Computed values

When RuNiSi4 in R-3m is calculated with MACE-MPA-0 (machine-learned potential), the lowest zone-center optical phonon frequency (negative if imaginary) is 59.24 cm⁻¹.

When KO3Br in R3m (+2.4% uniaxial strain along [1-100], other dimensions held) is calculated with DFT-PBE, the lowest zone-center optical phonon frequency (negative if imaginary) is 60.14 cm⁻¹, the average electronic part of the relative permittivity is 2.668 and the static refractive index n(0) averaged over directions is 1.633. When unstrained KO3Br (R3m) is measured, the refractive index is 1.678 (powder, at 589 nm, in the basal plane, grain immersion).

We ran DFT-PBEsol on La2PbHfO6 in No. 148 and found that its lowest zone-center optical phonon frequency (negative if imaginary) is 77.32 cm⁻¹, its average electronic part of the relative permittivity is 5.234, its static refractive index n(0) averaged over directions is 2.288 and its ne − no is -0.128.

When ordered AgBr0.5I0.5 in No. 160 is calculated with GFN1-xTB (tight binding), the lowest zone-center optical phonon frequency (negative if imaginary) is 28.52 cm⁻¹.

When PbMgSSe in No. 123 is calculated with DFT (LDA) (remark: doubtful), the lowest zone-center optical phonon frequency (negative if imaginary) is 60.81 cm⁻¹.

When SnReS4 in No. 74 is calculated with MACE-MPA-0 (machine-learned potential), the lowest zone-center optical phonon frequency (negative if imaginary) is -167.8 cm⁻¹.

We ran MACE-MPA-0 (machine-learned potential) on CaCdBe6S8 in No. 111 and found that its lowest zone-center optical phonon frequency (negative if imaginary) is 71.28 cm⁻¹.

When 2H-germanium (sheared by +2.4% between the [11-20] and [0001] axes) is calculated with GFN1-xTB (tight binding), the lowest zone-center optical phonon frequency (negative if imaginary) is 48.97 cm⁻¹.

When ordered Ba0.5Sr0.5GeO3 in No. 123 is calculated with DFT-PBE, the lowest zone-center optical phonon frequency (negative if imaginary) is 112.3 cm⁻¹.

We ran DFT (LDA) on 1T-titanium diselenide in No. 164 ((0001) in-plane biaxial strain of +1.5%, no out-of-plane cell relaxation) and found that its lowest zone-center optical phonon frequency (negative if imaginary) is 142.6 cm⁻¹.

When As2Pd in No. 139 is calculated with vdW-DF-C09, the lowest zone-center optical phonon frequency (negative if imaginary) is 16.32 cm⁻¹.

When In3PAsSb in P3m1 is calculated with DFT (LDA), the lowest zone-center optical phonon frequency (negative if imaginary) is 32.82 cm⁻¹.

When CoCd2TeO6 in Fm-3m is calculated with PET-OMat-S (machine-learned potential), the lowest zone-center optical phonon frequency (negative if imaginary) is -303.9 cm⁻¹.

We ran PET-MAD-S 1.6 (machine-learned potential) on TiSiC2 in No. 186 and found that its lowest zone-center optical phonon frequency (negative if imaginary) is 122.4 cm⁻¹.

When SiZrCN in No. 123 is calculated with PET-OMAD-S (machine-learned potential), the lowest zone-center optical phonon frequency (negative if imaginary) is -263.2 cm⁻¹.

When Sr2TiRuS6 in No. 87 is calculated with MACE-MPA-0 (machine-learned potential), the lowest zone-center optical phonon frequency (negative if imaginary) is -161.6 cm⁻¹.

When ordered Sn0.25Ge0.75 in No. 164 ((0001) in-plane biaxial strain of +1.6%, no out-of-plane cell relaxation) is calculated with GFN1-xTB (tight binding), the lowest zone-center optical phonon frequency (negative if imaginary) is 32.10 cm⁻¹.

We ran BLYP on wurtzite InP in P63mc and found that its lowest zone-center optical phonon frequency (negative if imaginary) is 54.14 cm⁻¹.

When Co3PdGeSi3 in No. 6 is calculated with MACE-MPA-0 (machine-learned potential), the lowest zone-center optical phonon frequency (negative if imaginary) is 115.1 cm⁻¹.

When LaBiAl2O6 in No. 121 is calculated with CHGNet 0.3.0 (machine-learned potential), the lowest zone-center optical phonon frequency (negative if imaginary) is -104.0 cm⁻¹.

When GeSi3 in P2/m (+2.4% biaxial strain in the (001) plane) is calculated with DFT-PBEsol, the lowest zone-center optical phonon frequency (negative if imaginary) is 75.24 cm⁻¹.

We ran DFT-PBE on ZrAlB4 in No. 47 and found that its lowest zone-center optical phonon frequency (negative if imaginary) is 147.7 cm⁻¹.

When ordered Sn0.2Si0.8C in No. 82 is calculated with DFT-r2SCAN, the lowest zone-center optical phonon frequency (negative if imaginary) is 232.9 cm⁻¹, the average electronic part of the relative permittivity is 7.189, the static refractive index n(0) averaged over directions is 2.681 and the ne − no is 0.012.

We ran DFT-PBEsol on HfSnO4 in No. 113 and found that its lowest zone-center optical phonon frequency (negative if imaginary) is 96.99 cm⁻¹, its average electronic part of the relative permittivity is 4.588, its static refractive index n(0) averaged over directions is 2.142 and its ne − no is 0.122.

We ran GFN1-xTB (tight binding) on a nanosheet of molybdenum disulphide (+1.6% in-plane uniaxial strain perpendicular to the shortest lattice vector) and found that its lowest zone-center optical phonon frequency (negative if imaginary) is 236.6 cm⁻¹.

When SrB6 in Pm-3m is calculated with AM05, the lowest zone-center optical phonon frequency (negative if imaginary) is 158.1 cm⁻¹.

When Mg3Cd4O7 in No. 160 is calculated with MACE-MPA-0 (machine-learned potential), the lowest zone-center optical phonon frequency (negative if imaginary) is 25.01 cm⁻¹.

We ran PET-OMAD-S (machine-learned potential) on InAlBN3 in P3m1 and found that its lowest zone-center optical phonon frequency (negative if imaginary) is 103.8 cm⁻¹.

We ran DFT-PBE on ordered Cd0.6Hg0.4S0.6Se0.4 in No. 160 (-1.5% (0001) biaxial strain) and found that its lowest zone-center optical phonon frequency (negative if imaginary) is 18.54 cm⁻¹.

We ran DFT-PBEsol on Li2PbTa2O7 in No. 139 and found that its lowest zone-center optical phonon frequency (negative if imaginary) is -49.84 cm⁻¹.

When ordered Si0.5Sn0.5 in No. 51 (uniaxial [010] strain of -3%, laterally clamped) is calculated with GFN1-xTB (tight binding), the lowest zone-center optical phonon frequency (negative if imaginary) is -38.92 cm⁻¹.

When ordered Hg0.5Zn0.5Se in No. 156 is calculated with PBE+D3(BJ), the lowest zone-center optical phonon frequency (negative if imaginary) is 27.08 cm⁻¹.